Calculated properties

1. tetragonal Ta3O2 (P4/mmm): DFT-r2SCAN bulk modulus 235 GPa
2. orthorhombic PbBa (Cmcm): DFT-r2SCAN bulk modulus 27 GPa
3. scheelite-type silver perrhenate: r²SCAN+rVV10 bulk modulus 57 GPa [expt.: bulk modulus 31 GPa]
4. antifluorite Be2Si: DFT-PBEsol bulk modulus 101 GPa
5. MgNiSc3N4 (Cmcm): DFT-r2SCAN bulk modulus 178 GPa
6. hexagonal Ti4GeB4N (P6_3/mmc): DFT-r2SCAN bulk modulus 220 GPa
7. orthorhombic Be2ScB (Cmcm): DFT-r2SCAN bulk modulus 129 GPa
8. hexagonal NiRe3 (P6_3/mmc): DFT-r2SCAN bulk modulus 357 GPa
9. SrFe4O7 (P-31c): DFT-r2SCAN bulk modulus 132 GPa
10. claudetite (arsenic trioxide): r²SCAN+rVV10 bulk modulus 22 GPa [expt.: bulk modulus 21 GPa (synchrotron powder diffraction in helium to 30 GPa)]
11. trigonal AlSiS3 (P-31m): r²SCAN+rVV10 bulk modulus 41 GPa
12. Ac4AsS3 (Cmmm): DFT-r2SCAN bulk modulus 74 GPa
13. hexagonal nitrogen trifluoride (P6_3): r²SCAN+rVV10 bulk modulus 7 GPa
14. CaCeCu2O4 (C2/m): r²SCAN+U bulk modulus 101 GPa
15. monoclinic OsFeCa2O6 (P2_1/c): r²SCAN+U bulk modulus 173 GPa
16. tetragonal Be2Fe3Si3 (P4/mmm): DFT-PBEsol bulk modulus 226 GPa
17. AlBSe3 (Cc): r²SCAN+D4 bulk modulus 50 GPa
18. tetragonal ordered GaSb0.75P0.25 (I-42m): DFT-r2SCAN bulk modulus 60 GPa
19. TaWC2 (Imm2): DFT-r2SCAN bulk modulus 348 GPa
20. triclinic LiP3 (P1): DFT-r2SCAN bulk modulus 17 GPa
21. trigonal In4LiSe5 (P-3m1): DFT-r2SCAN bulk modulus 21 GPa
22. rhombohedral VMg3O2N2 (R-3m): DFT-r2SCAN bulk modulus 197 GPa
23. LuCuO3 (Pnma): r²SCAN+U bulk modulus 152 GPa
24. orthorhombic InAc2N3 (Pnma): DFT-r2SCAN bulk modulus 108 GPa